Simulation summary

Within r2SCAN, V12MnAl3 in Pmmm is found to have a manganese electric field gradient (Vzz) of 0.65 ×10²¹ V/m², a ηQ(Mn) of 0.30, an abs(CQ) for Mn of 5.19 MHz and a max. NQR freq. (Mn) of 1.53 MHz.
Within HSE06, YVO3 in C2/c is found to have a calculated electronic band gap of 2.84 eV. Experiment gives YVO3 (orthorhombic perovskite, G-type spin and C-type orbital order, Pnma) a band gap of 1.5 eV (single crystal, 10 K, reflectivity with Kramers-Kronig analysis).
Sc2Rh3Zn2 in C2/m was studied in r2SCAN, where its scandium electric field gradient (Vzz) equals 1.84 ×10²¹ V/m², its ηQ(Sc) equals 0.73, its abs(CQ) for Sc equals 9.79 MHz, its max. NQR freq. (Sc) equals 1.98 MHz, its zinc electric field gradient (Vzz) equals -4.50 ×10²¹ V/m² and its ηQ(Zn) equals 0.81.
Sr6BiSe4 in Cmcm was studied in r2SCAN+rVV10, where its formation energy from the elements equals -1.96 eV/atom.
C21H21NO in P1 was studied in r2SCAN+rVV10, where its oxygen electric field gradient (Vzz) equals -16.3 ×10²¹ V/m², its ηQ(O) equals 0.13, its abs(CQ) for O equals 10.1 MHz, its max. NQR freq. (O) equals 3.01 MHz, its nitrogen electric field gradient (Vzz) equals -8.09 ×10²¹ V/m² and its ηQ(N) equals 0.06.
Within HSE06, CdF4 in C2/m is found to have a calculated electronic band gap of 5.18 eV.
Within r2SCAN, Cr2O3F in Imma is found to have a Curie point Tc of 476 K, a TMF of 722 K, a θCW of 682 K and a bandwidth of the spin-wave dispersion of 289 meV.
Cs2AgF6 in I4/mmm was studied in r2SCAN, where its volume per atom equals 20.6 Å3/atom.
FrCrMo2O8 in P-3m1 was studied in r2SCAN+U, where its volume per atom equals 19.3 Å3/atom.
PaUO4 in I4_1/amd was studied in r2SCAN+U, where its mn* parallel to the (001) plane equals 2.3 m₀ and its effective mass of electrons along the crystallographic c axis equals 4.4 m₀.
C8H20ClLiO8 in C2/c was studied in r2SCAN+rVV10 shifted to the HSE06 gap, where its refractive index extrapolated to infinite wavelength equals 1.53, its clamped-ion dielectric permittivity ε(∞) equals 2.35, its optical constant n at 589 nm equals 1.54, its birefringence in the long-wavelength limit equals 0.018, its optical anisotropy Δn (589 nm) equals 0.018 and its Vd equals 78.
Within r2SCAN+rVV10, RbSH·H2O in Cmc2_1 is found to have a per-atom electron population of the occupied Rb(4p) states of 6.0, a band center ε_4p − E_VBM of occupied Rb states of -9.73 eV, a per-atom electron population of the occupied O(2p) states of 5.1, a band center ε_2p − E_VBM of occupied O states of -4.20 eV, a per-atom electron population of the occupied H(1s) states of 0.5 and a band center ε_1s − E_VBM of occupied H states of -6.43 eV.
AuInTe in P3m1 was studied in r2SCAN+rVV10, where its formation energy from the elements equals -0.21 eV/atom.
CeAu4Si2 in Cmmm was studied in r2SCAN, where its volume per atom equals 18.8 Å3/atom.
Within r2SCAN+rVV10 shifted to the HSE06 gap, Ge2SiS4 in P2_1/c is found to have a RI at 589 nm (along b) of 2.69, a refractive index n for 589 nm light polarised nearly normal to the b–c plane of 2.75 and a refractive index (589 nm, 3° from c) of 2.83.
ordered Rb1.5K0.5CO3 in P-3m1 was studied in r2SCAN, where its potassium electric field gradient (Vzz) equals 0.54 ×10²¹ V/m², its ηQ(K) equals 0.00, its abs(CQ) for K equals 0.783 MHz, its max. NQR freq. (K) equals 0.392 MHz, its carbon electric field gradient (Vzz) equals 3.09 ×10²¹ V/m² and its ηQ(C) equals 0.00.